Simulation summary

Calculations on NaAgTl2S2Se2 (space group C2) with HSE06 yield a calculated bandgap of 1.0 eV. With QSGW, we obtain for monoclinic SrPtAs2O8 (space group C2/m, monoclinic) a calculated bandgap of 4.8 eV. With WC, we obtain for monoclinic YScAl2N4 (space group P2/m, monoclinic) ((001) in-plane biaxial strain of +3.6%, no out-of-plane cell relaxation) a calculated bandgap of 0.6 eV. Calculations on trigonal HfW2O8 (space group P-3m1, trigonal) with HISS yield a calculated bandgap of 6.1 eV. Calculations on tetragonal CaCdSe2 (space group P4/mmm, tetragonal) with PBEsol yield a calculated bandgap of 0.0 eV. Calculations on monoclinic ordered La2Cr2Se0.5S0.5 (space group C2/m, monoclinic) with HSE06 (remark: not the ground state; doubtful) yield a calculated bandgap of 0.0 eV. Calculations on Mg4AsPN6 (space group Cm) with GLLB-SC yield a calculated bandgap of 5.3 eV. Calculations on MgBeSe2 (space group I-42d) with PBEsol yield a calculated bandgap of 2.6 eV. Calculations on Cs2KRuH6 (space group Fm-3m) with PBEsol+DMFT yield a calculated bandgap of 1.2 eV. With HSE06, we obtain for hexagonal Si3C (space group P63mc, hexagonal) a calculated bandgap of 0.0 eV. With HISS, we obtain for tetragonal Al4Si (space group I4/m, tetragonal) a calculated bandgap of 0.0 eV. Calculations on orthorhombic Zn2ZrO4 (space group Imma, orthorhombic) with HSE12s+SOC yield a calculated bandgap of 4.3 eV. Calculations on TaRhCo (space group P63/mmc) (-1.5% biaxial strain in the (0001) plane) with HSE06 yield a calculated bandgap of 0.0 eV. Experiment gives MgSnO3 (phase not stated) an optical gap of 3.38 eV (film, direct allowed, spray-deposited from 1:1 Mg:Sn solution, annealed at 500 C, Tauc plot). Calculations on monoclinic MgSnO3 (space group P21/m, monoclinic) (keeping the MgGeO3 lattice) with rVV10 yield a calculated bandgap of 1.2 eV. Calculations on InAlSb2 (space group P3m1) (-2.25% biaxial strain in the (0001) plane, other dimensions held) with GW (G₀W₀@PBEsol) yield a calculated bandgap of 1.1 eV. With PBEsol, we obtain for LaAl2Si2 (space group P-3m1) a calculated bandgap of 0.0 eV. Calculations on cubic HfVF6 (space group Fm-3m, cubic) (keeping the HfNbF6 lattice) with HSE06 yield a calculated bandgap of 4.2 eV. With PBE0+SOC, we obtain for rhombohedral Cd2ScBiO6 (space group R3, rhombohedral) a calculated bandgap of 3.5 eV. Calculations on hexagonal CsY2TlS4 (space group P-6m2, hexagonal) (keeping the CsY2TlSe4 lattice) with SCAN yield a calculated bandgap of 2.3 eV. Calculations on orthorhombic BaO2 (space group Cmcm, orthorhombic) with HSE06 yield a calculated bandgap of 4.2 eV. Calculations on HfCo2In (space group Fm-3m) with HSE06 yield a calculated bandgap of 0.0 eV. Calculations on monoclinic Rb2InScS4 (space group P2/m, monoclinic) with DD-RSH-CAM+SOC yield a calculated bandgap of 3.1 eV. With HSE06, we obtain for tetragonal BaMgZnGa2 (space group I-4m2, tetragonal) a calculated bandgap of 0.0 eV. Calculations on tetragonal Bi2O2Se (space group I4/mmm, tetragonal) (shear strain of +4.5% between the [001] and [110] directions) with PBE0 yield a calculated bandgap of 1.8 eV. Calculations on HgCd5S3Se3 (space group P3m1) with evGW0@r2SCAN yield a calculated bandgap of 1.2 eV. With LDA, we obtain for orthorhombic ordered Cd0.25Zn0.75Se0.75Te0.25 (space group Pmm2, orthorhombic) (uniaxial strain ∥ [010]: +2.4%, transverse dimensions constant) a calculated bandgap of 0.6 eV. Calculations on NbPd2Al (space group P4/mmm) with LDA yield a calculated bandgap of 0.0 eV. With PBEsol, we obtain for Pd2In3 (space group P-3m1) (+2% uniaxial strain along [11-20], other dimensions held) a calculated bandgap of 0.0 eV. When unstrained SrRu2O6 (P-31m) is measured, the band gap is 0.4 eV (single crystal, 10 K, Ru L3 RIXS). With HSE06, we obtain for trigonal SrRu2O6 (space group P-31m, trigonal) ((0001) in-plane biaxial strain of -4.5%) a calculated bandgap of 0.3 eV. Calculations on Al2NP (space group R3m) (-2.4% biaxial strain in the (0001) plane) with LDA yield a calculated bandgap of 0.0 eV. With TPSSh, we obtain for Sc2InAlN4 (space group P4mm) (+0.75% biaxial strain in the (001) plane) a calculated bandgap of 1.0 eV. Calculations on Ca2HfZrSbP3 (space group Pm) (at 2 GPa) with HSE06 yield a calculated bandgap of 0.0 eV.